Calculated properties

| crystal | symmetry | system | method | remark | theoretical band gap [eV] | measured |
|---|---|---|---|---|---|---|
| ordered Sn₀.₂₅Ge₀.₇₅Se₀.₇₅Te₀.₂₅ | Cm, no. 8 | - | HSE06 | doubtful: the cells may differ in a second way, such as a distortion that only some of them made, so their differences needn't come from the stated change | 0.41 | - |
| RuAl₆Si₂(101̄0) surface | P6̄2m, no. 189 | 17.5 Å film | HSE06 | - | 0.00 | - |
| Cs₃VO₂S₂ | Imm2, no. 44 | - | HSE06 | - | 3.40 | - |
| K2RbAuBr2 | Imm2 | - | DD-r2SCANH | - | 5.20 | - |
| Ni₃Al (trinickel aluminide) | Pmmn, no. 59 | (001) slab, 12.8 Å film | HSE06 | - | 0.00 | bulk Ni3Al (phase not stated): band gap = 0 eV (metallic, no gap) |
| HfMoN₂(100) surface | Pnma, no. 62 | 5.4 Å film | HSE12s | - | 0.00 | - |
| IrSnSe | P21/c | (010) surface, 9.5 Å film | LDA | - | 0.00 | - |
| Ta₂Mo₃ | P4/mmm, no. 123 | - | r2SCAN+SOC | - | 0.00 | - |
| Pt5Se7Te3 | Cm | sheet, 2 layers | HSE06+D3(BJ) | - | 0.34 | - |
| ordered Cd₀.₂Zn₀.₈S(010) surface | Imm2, no. 44 | 9.6 Å film | HISS | - | 3.67 | Cd0.2Zn0.8S (alloy, F-43m): band gap = 3.25 eV (film, 190 nm, optical absorption) |
| HfBi₂ | P4/nmm, no. 129 | - | HSE12s+SOC | - | 0.00 | - |
| ordered Hf₀.₂₅Zr₀.₇₅Se₂ | R3̄m, no. 166 | - | HSE06+D3 | - | 0.94 | - |
| MgZnO2 | I41/amd | (001) surface, 6.4 Å film | HSEsol | - | 2.82 | MgZnO2 (alloy, P63mc): band gap = 4.5 eV (film) |
| Sc₃Pt₂ | - | slab model of the (101̄0) surface, about 12 Å thick, with Ag for the outermost Pt | HSE06 | - | 0.00 | - |
| TiRhCoZn(110) surface | F4̄3m, no. 216 | 4.2 Å film | HISS | - | 0.00 | - |
| ordered CdGeAs₁.₅P₀.₅ | C2, no. 5 | - | r2SCAN | - | 0.35 | - |
| YSc₂N₃ | P2₁/m, no. 11 | - | HSE06 | - | 0.96 | - |
| Sr₂ZnPAs(100) surface | P2₁/m, no. 11 | 7.0 Å film | PBEsol+D3(BJ) | - | 0.56 | - |
| Ca₃VN₃(001) surface | Cmcm, no. 63 | 7.5 Å film | r2SCAN | - | 0.16 | - |
| SnHgS₂(110) surface | P1̄, no. 2 | 9.2 Å film | LDA | - | 0.00 | - |
| ThCuPO(100) surface | P4/nmm, no. 129 | 7.7 Å film | HSEsol | - | 0.49 | - |
| Sc2ZrIn | I4/mmm | - | HSE06 | - | 0.00 | - |
| ordered Hf₀.₅Zr₀.₅S₁.₇₅Se₀.₂₅ | Cm, no. 8 | 2D form, 2 layers | HSE06+D3(BJ) | - | 1.72 | - |
| Mn₃Co₂Te₆ | R3̄, no. 148 | - | PBEsol | - | 0.00 | - |